{"compound": "KV₂O₄", "space_group": "C2/m", "method": "DFT-PBE", "formation energy per atom [eV/atom]": -2.2}
{"compound": "CaNi₄Sn₂", "space_group": "I4/mcm", "method": "DFT-r2SCAN", "formation energy per atom [eV/atom]": -0.3}
{"compound": "Dy₂PdPt₃In₂", "space_group": "P-4m2", "method": "DFT-PBE", "formation energy per atom [eV/atom]": -0.9}
{"compound": "Na₂ZrO₃", "space_group": "C2/m", "method": "DFT-r2SCAN", "formation energy per atom [eV/atom]": -2.8, "measured": "Na2ZrO3 (C2/c): formation enthalpy -1686 kJ/mol (powder, 298.15 K, hydrofluoric-acid solution calorimetry)"}
{"compound": "Bi₂Be₂O₅", "space_group": "C2", "method": "DFT-r2SCAN", "formation energy per atom [eV/atom]": -1.7}
{"compound": "Cs₂Cr₇S₈", "space_group": "C2/m", "method": "DFT-r2SCAN", "formation energy per atom [eV/atom]": -0.9}
{"compound": "K₂Au₃", "space_group": "Immm", "method": "DFT-r2SCAN", "formation energy per atom [eV/atom]": -0.4}
{"compound": "La₂CdS₂I₄", "space_group": "R-3m", "method": "r2SCAN+rVV10", "formation energy per atom [eV/atom]": -1.7}